First-principles data

With GGA-PBEsol, we obtain for TiCo<sub>2</sub>Al<sub>2</sub> [I4/mmm] (remark: without LO-TO splitting) a maximum zone-center phonon frequency (no LO-TO splitting) of 337 cm-1.

With HSE, we obtain for Ag<sub>2</sub>ICl [P4/mmm] (remark: doubtful: it includes the strain energy of another functional's geometry) an alloy formation enthalpy from the Fm-3m parent compounds AgCl and AgI of 17.96 meV/atom.

Calculations on LiTlHfF<sub>6</sub> [P312] with r²SCAN yield a harmonic mean of the directional hole effective masses of 1.415 m_e.

Calculations on Ti<sub>2</sub>RuSi<sub>2</sub> [Immm] ((001) biaxial strain, ε = -0.8%) with r²SCAN yield a mean atomic volume of 14.5 Å³ per atom.

With r²SCAN, we obtain for magnesite (magnesium carbonate) [R-3c] (uniaxial strain ∥ [1-100]: -1.5%) a cell parameter a of 4.587 angstrom, a lattice parameter c of 14.96 angstrom, a mass per unit volume of 3.054 g/cm^3, an avg. NN distance r<sub>NN</sub> of 1.446 angstrom, a distance from magnesium to the closest atom in its first coordination shell of 2.078 angstrom and a d<sub>max</sub> from Mg to its first coordination shell of 2.099 angstrom. When unstrained MgCO3 (magnesite, R-3c) is measured, a = 4.633, c = 15.013 Å (single crystal, X-ray diffraction) and the density is 3.04 g/cm³.

Calculations on Ge<sub>5</sub>Sn [P-3m1] with GGA-PBEsol yield a mean atomic volume of 24.7 Å³ per atom.

With r²SCAN, we obtain for Lu<sub>3</sub>AuO<sub>6</sub> [P-1] a mean atomic volume of 12.9 Å³ per atom.

With HSE, we obtain for VNb<sub>2</sub>C<sub>2</sub> [R-3m] (remark: doubtful: it includes the strain energy of another functional's geometry) an E<sub>form</sub> of -0.62 eV/atom.

Calculations on HgP<sub>2</sub> [Pna2<sub>1</sub>] (uniaxial strain ∥ [001]: +0.75%) with DD-PBE0+SOC yield a calculated E<sub>gap</sub> of 1.62 eV.

Calculations on KAlSiO<sub>4</sub> [I-4] with GGA-PBEsol yield a mean atomic volume of 15.4 Å³ per atom. In the lab, KAlSiO4 (P63) shows a volume of 14.35 Å³/atom (diffraction).

Calculations on Pt2AgGa2 [P-3m1] (on the lattice of Pt2ZnGa2) with HSE yield an electronic DOS in a window of about ±0.2 eV centered on the Fermi energy of 0.292 states/eV per atom.

With vdW-DF2, we obtain for Ir<sub>4</sub>As<sub>4</sub>TeSe<sub>3</sub> [R3] a mean atomic volume of 20.8 Å³ per atom.